First-principles data

HSE06 hybrid DFT predicts that Pt3Ti2Mg in P4/mmm (remark: without LO-TO splitting) has a maximum zone-center phonon frequency (no LO-TO splitting) of 298 1/cm.

r2SCAN meta-GGA predicts that Zr3Mg in I4/mmm (-1.5% biaxial strain in the (001) plane) (remark: without LO-TO splitting) has a maximum zone-center phonon frequency (no LO-TO splitting) of 278 1/cm.

Experimentally, unstrained MgSiO3 (R-3) has a highest zone-centre phonon of 802 cm⁻¹ (powder, 293 K, Raman spectroscopy). DFT (PBEsol) predicts that akimotoite (MgSiO3) in R-3 (+4.5% uniaxial strain along [0001]) (remark: without LO-TO splitting) has a maximum zone-center phonon frequency (no LO-TO splitting) of 748 1/cm.

r2SCAN meta-GGA predicts that Si4CGe3 in P-4m2 (remark: without LO-TO splitting) has a maximum zone-center phonon frequency (no LO-TO splitting) of 569 1/cm.

r2SCAN meta-GGA gives CsAsSTe in R3m (remark: without LO-TO splitting) a maximum zone-center phonon frequency (no LO-TO splitting) of 234 1/cm.

HSEsol+SOC predicts that VZrSb in I4/mmm (remark: without LO-TO splitting) has a maximum zone-center phonon frequency (no LO-TO splitting) of 305 1/cm.

DFT (PBEsol) predicts that ordered Mg0.75Zn0.25Se in Cmmm (remark: without LO-TO splitting) has a maximum zone-center phonon frequency (no LO-TO splitting) of 318 1/cm.

r2SCAN meta-GGA predicts that Cu2InAlS4 in I-42m (on the lattice of Cu2GaAlS4) (remark: without LO-TO splitting) has a maximum zone-center phonon frequency (no LO-TO splitting) of 501 1/cm.

CHGNet 0.3.0 (machine-learned potential) gives aluminium vanadate (AlVO4) in F-43m (+1% biaxial strain in the (001) plane) (remark: without LO-TO splitting) a maximum zone-center phonon frequency (no LO-TO splitting) of 962 1/cm.

PET-OMAD-S (machine-learned potential) predicts that WZr3Ti2C3 in P3m1 (remark: without LO-TO splitting) has a maximum zone-center phonon frequency (no LO-TO splitting) of 623 1/cm.

MACE-MPA-0 (machine-learned potential) gives SnCuPd2 in I4/mmm (-4.5% biaxial strain in the (010) plane, other dimensions held) (remark: without LO-TO splitting) a maximum zone-center phonon frequency (no LO-TO splitting) of 234 1/cm.

r2SCAN meta-GGA predicts that Lu2LiO3H in Immm (remark: without LO-TO splitting) has a maximum zone-center phonon frequency (no LO-TO splitting) of 1746 1/cm.